First-principles data

crystal	symmetry	system	functional	remark	result	experimental value
LiGaSe2	I-42d	-	GGA-PBEsol	-	bulk elastic modulus 39 GPa	-
CaPd2Si2	I4/mmm	at 6 GPa	PET-MAD-S 1.6 (machine-learned potential)	-	cell volume per atom 16 Å³ per atom	-
Be₃Zn₃SSe₅	P3m1	-	PET-OMAD-S (machine-learned potential)	-	cell volume per atom 19 Å³ per atom	-
CdZnS2	P3m1	-	vdW-DF-C09	-	harmonic average of the effective mass of holes over crystal directions 0.459 m₀	-
Si₂GeO₆	C222	+2% biaxial strain in the (001) plane, other dimensions held	LDA	doubtful	harmonic average of the effective mass of holes over crystal directions 2.744 m₀	-
Ho₂Mn₂In	C2/c	-	GGA-PBE	-	cell volume per atom 21 Å³ per atom	-
SbVSe₄	-	nanosheet	GGA-PBEsol	not the ground state	near-Fermi-level density of states (DOS, window half-width ≈ 0.2 eV) 0.690 states/eV per atom; near-EF spin polarization 37.99 %; largest on-site spin moment 0.942 μB	-
Ba₂TiNbO₆	P4/mmm	-	MACE-MPA-0 (machine-learned potential)	-	bulk elastic modulus 158 GPa	-
La₂Ni₅Cu₅	Amm2	-	GGA-PBE	-	calculated band gap 0.0 eV	-
AgCuIn₂Se₄	I4̄	-	PBE+D3(BJ)	doubtful: it includes the strain energy of another functional's geometry	ΔHf -0.4 eV atom⁻¹	-
Mg₄YNbO₈	I4̄	-	SevenNet-l3i5 (machine-learned potential)	-	C44 33.61 GPa; νH 0.351; longitudinal wave speed cL in a polycrystal 5.952 km s⁻¹; polycrystalline transverse sound velocity 2.853 km s⁻¹; Debye characteristic temperature from elastic data 389.9 K	-
IrCu2Al3	P4/mmm	-	GGA-PBEsol	without LO-TO splitting	maximum zone-center phonon frequency (no LO-TO splitting) 379 1/cm	-
MnS₂	Pa3̄	-	r²SCAN	doubtful: it includes the strain energy of another functional's geometry	ΔHf -0.5 eV atom⁻¹	MnS2 (hauserite, Pa-3): formation enthalpy = -223.8 kJ/mol (298.15 K)
otavite (CdCO₃)	R3̄c	+4.5% biaxial strain in the (0001) plane, other dimensions held	RPBE	-	calculated direct band gap 2.728 eV	-
Sr₅Al₉	R3̄m	-1% biaxial strain in the (0001) plane	GGA-PBE	-	strain perpendicular to the (0001) plane 0.460 %	-
ordered In₀.₅Al₀.₅YN₂	P3m1	-1% biaxial strain in the (0001) plane	HSE06@PBE	-	calculated band gap 2.1 eV	-
WTeMo₂O₁₂	Cm	-1.5% biaxial strain in the (001) plane, other dimensions held	HSE06@PBE	-	calculated band gap 2.8 eV	-
AgO4I	I-42m	+1% biaxial strain in the (001) plane	PBE+D3(BJ)	-	minimum optical phonon frequency ω_min at the Γ point (imaginary modes negative) 78.88 1/cm	-
In₅AlAs₂Sb₄	P3m1	-	PET-OMAD-S (machine-learned potential)	without LO-TO splitting	maximum zone-center phonon frequency (no LO-TO splitting) 339 1/cm	-
Si-XII	-	-	GFN1-xTB (tight binding)	-	VRH shear modulus G 41.90 GPa; modulus of elasticity (Hill average) 105.2 GPa; total energy with respect to the diamond structure 177.5 meV/atom; νH 0.256; hardness (Vickers, empirical estimate) 6.327 GPa; longitudinal wave speed cL in a polycrystal 7.378 km s⁻¹	Si (Fd-3m): shear modulus = 66.7 GPa (298 K, Voigt-Reuss-Hill average), Young's modulus = 179 GPa (single crystal, 298 K, whisker), microindentation hardness = 11.27 GPa, longitudinal speed of sound = 8.47 km/s; Si (cubic, Fd-3m): Poisson's ratio = 0.28
tetragonal BaTiO₃	-	+0.8% uniaxial strain along [001]	GW (G₀W₀@PBE)	-	calculated direct band gap 3.947 eV	unstrained BaTiO3 (tetragonal, P4mm): smallest direct gap = 3.05 eV (single crystal, 298 K, from k^2 extrapolation, optical absorption edge)
Ga3NAs2	I-4m2	-	PBE+D3(BJ)	-	cell volume per atom 19 Å³ per atom	-
ordered Ge₀.₂₅Si₀.₇₅	P4̄m2	+3% biaxial strain in the (100) plane, other dimensions held	GFN1-xTB (tight binding)	without LO-TO splitting	maximum zone-center phonon frequency (no LO-TO splitting) 394 1/cm	Ge0.25Si0.75 (diamond-type random alloy, Fd-3m): highest zone-centre phonon = 502 cm⁻¹ (film, 300 K, Raman scattering)
Mo₂NbCN₂	Pm	-2.4% biaxial strain in the (001) plane	PET-MAD-S 1.6 (machine-learned potential)	-	strain energy per atom 19.17 meV/atom; direction-averaged in-plane stress σip (positive for tension) -11.48 GPa	-